Computed values

compound & space group & case & experiment & functional & remark & result \\
\hline
Be$_2$Zn$_2$Se$_3$Te & R3m & - & - & M06-SX & - & calculated band gap 2.05 eV \\
K$_2$SrOsO$_6$ & Fm$\bar{3}$m & - & - & MN15-L & - & calculated band gap 1.19 eV \\
CaPb$_4$Se$_2$S$_3$ & C2/m & - & - & PET-OMat-S (machine-learned potential) & - & V/N 27.7 Å^3/atom \\
SrMg$_2$Sn$_2$ & I4/mmm & +2.4% uniaxial strain along [110] & - & MACE-MPA-0 (machine-learned potential) & - & E$_{strain}$ 2.261 meV/atom; uniaxial stress (tension positive) 1.026 GPa \\
B-type Gd$_2$O$_3$ & - & - & Gd2O3 (Ia-3): volume 15.70 Å³/atom (diffraction) & PET-OMat-S (machine-learned potential) & - & V/N 14.7 Å^3/atom \\
CaZrPbO$_5$ & P$\bar{1}$ & -1.2% uniaxial strain along [100] & - & r²SCAN & - & static dielectric constant 29.6 \\
CaIrRuGe$_2$ & I$\bar{4}$m2 & - & - & PET-OMat-S (machine-learned potential) & - & frequency of the lowest Γ-point optical mode (negative values denote imaginary frequencies) 116.3 cm^-1 \\
WC-type MoP & - & +0.75% shear strain between [11-20] and [1-100] & - & PBEsol & - & electron-phonon coupling parameter 0.268; conduction-electron mean free path at 300 K 11.21 nm \\
Cu$_3$Si & Pm$\bar{3}$m & on the lattice of Ni3Si & Cu3Si (phase not stated): resistivity 53 μΩ cm (film, 293 K) & r²SCAN & - & resistivity ρ at 300 K 3.3 μΩ-cm \\
Zn$_2$In$_3$ & P$\bar{3}$m1 & - & - & MACE-MPA-0 (machine-learned potential) & doubtful: it relaxed to a cell whose proportions differ from the given one's by over 8%; without LO-TO splitting & ω$_{max}$(Γ) 124 cm^-1 \\
AlInGa2Sb3As & Cm & - & - & LMBJ & - & hole effective mass (harmonic mean over directions) 0.135 mₑ \\
CaMg$_5$As$_4$ & P$\bar{3}$m1 & - & - & r²SCAN & - & CBM effective mass 0.38 mₑ \\
Zn$_3$Mg$_2$STe$_4$ & R3m & - & - & r²SCAN & - & heat of formation -0.77 eV per atom \\
Hf2AlN3 & Immm & on the lattice of Hf2ZrN3 & - & HSE06 & - & near-Fermi-level density of states (DOS, window half-width ≈ 0.2 eV) 0.226 states/eV per atom \\
BaLaPd2Sb2 & P-3m1 & - & - & PBEsol & - & V/N 26.9 Å^3/atom \\
WV$_3$N$_4$ & Pmm2 & on the lattice of WMo3N4 & - & r²SCAN & - & electron-phonon coupling parameter 0.248; conduction-electron mean free path at 300 K 7.190 nm \\
Ag3Cu2In & P-6m2 & - & - & mBEEF & doubtful: it includes the strain energy of another functional's geometry & heat of formation 0.11 eV per atom \\
chalcostibite CuSbS2 & Pnma & at 6 GPa & CuSbS2 (orthorhombic chalcostibite, Pnma): highest zone-centre phonon 332 cm⁻¹ (film, Raman spectroscopy) & PBEsol & without LO-TO splitting & ω$_{max}$(Γ) 385 cm^-1 \\
LaIrZn & P-6m2 & +2.4% uniaxial strain along [1-100], other dimensions held & - & r²SCAN & - & near-Fermi-level density of states (DOS, window half-width ≈ 0.2 eV) 0.464 states/eV per atom; average Fermi velocity 4.380 10⁵ m/s; E$_{strain}$ 5.260 meV/atom; uniaxial stress (tension positive) 2.980 GPa \\
LiScSn$_2$O$_6$ & R3 & +1.2% uniaxial strain along [0001] & - & PET-OMat-S (machine-learned potential) & - & V/N 12.0 Å^3/atom \\
KInO2 & R-3m & on the lattice of KLuO2 & - & PBEsol+D4 & without LO-TO splitting & ω$_{max}$(Γ) 452 cm^-1 \\
Ga$_3$NPAs & P3m1 & at 15 GPa & - & HLE17 & - & near-Fermi-level density of states (DOS, window half-width ≈ 0.2 eV) 0.073 states/eV per atom \\
RhNi2AgAl4 & P4/mmm & - & - & HISS+SOC & - & V/N 13.1 Å^3/atom \\
TaRh$_2$Ni & P4/mmm & - & - & PBEsol & - & Debye temperature from elastic constants 440.0 K \\
magnesite (MgCO$_3$) & - & - & - & HSE06 & - & calculated band gap 7.07 eV \\
Ag$_2$PbSeTe$_2$ & Cmc2$_1$ & - & - & PET-OMat-S (machine-learned potential) & without LO-TO splitting & ω$_{max}$(Γ) 143 cm^-1 \\
Mg$_3$Mn$_2$HgSe$_6$ & P3m1 & on the lattice of Mg3Mn2HgS6 & - & r²SCAN+rVV10 & - & largest local spin magnetic moment μ$_{spin}$ 4.364 Bohr magnetons \\
Ga$_3$AlN$_3$As & Pm & - & - & mBEEF & - & near-Fermi-level density of states (DOS, window half-width ≈ 0.2 eV) 0.041 states/eV per atom \\
Fe3CoNi2 & P4/mmm & - & - & PBEsol & - & magnetic moment per atom 1.72 Bohr magnetons per atom \\
CaLiSn & I4/mmm & - & - & HSE06 & - & heat of formation -0.49 eV per atom \\
Cs2AuI & P4/mmm & - & - & WC & - & calculated band gap 2.17 eV \\
Ta$_2$WNi & P4/mmm & - & - & EAM (force field) & - & polycrystalline shear modulus in the Voigt-Reuss-Hill approximation 73.63 GPa; Hill Young's modulus E$_H$ 194.2 GPa; single-crystal elastic constant C11 241.8 GPa; single-crystal elastic constant C12 148.8 GPa; single-crystal elastic constant C13 145.9 GPa; single-crystal elastic constant C33 244.8 GPa \\